PBE+D3(BJ) gives a two-dimensional crystal of rhombohedral SbBiSeTe2 (R3m) (1 layer) a calculated E_g^dir of 1.073 eV.
GGA-PBEsol gives the (11-20) surface of In2GaPAs2 (P3m1) (6.3 Å film) a calculated E_g^dir of 0.819 eV.
HSE06@PBE predicts that a (110) slab of orthorhombic tridymite (silica) (C2221) (8.7 Å film) has a calculated E_g^dir of 7.164 eV. Experiment gives bulk SiO2 (P42/mnm) an optical gap of 8.75 eV (single crystal, 290 K, optical absorption threshold).
PBE+D3 gives a sheet of hexagonal GaTe (P63/mmc) (2 layers) a calculated E_g^dir of 1.149 eV. Experiment gives GaTe (P63/mmc) a smallest direct gap of 1.45 eV (film, optical transmission).
DFT-LDA predicts that orthorhombic titanium dioxide (Pnma) has a calculated E_g^dir of 3.277 eV. In the lab, TiO2 (anatase, I41/amd) shows a smallest direct gap of 3.5 eV.
HSEsol predicts that the black orthorhombic cesium lead iodide(010) surface (9.8 Å film) has a calculated E_g^dir of 3.498 eV.
r²SCAN+rVV10 gives a sheet of ZrSSe (P-3m1) (4 layers) a calculated E_g^dir of 0.910 eV.
HSE06@PBE predicts that the GaCsS2-mC16(001) surface (13.8 Å film) has a calculated E_g^dir of 3.679 eV.
PBE0@PBE predicts that a sheet of In2TeSe (R3m) (2 layers) has a calculated E_g^dir of 2.017 eV.
HSE06@PBE gives the (11-20) surface of SiGe (R-3m) (5.9 Å film, hydrogen-capped) a calculated E_g^dir of 2.130 eV.
GGA-PBE gives monoclinic hafnium titanate (C2/m) a calculated E_g^dir of 3.023 eV.
HSE06@PBE predicts that the orthorhombic GeSnO4(010) surface (Cmmm) (13.1 Å film) has a calculated E_g^dir of 2.586 eV.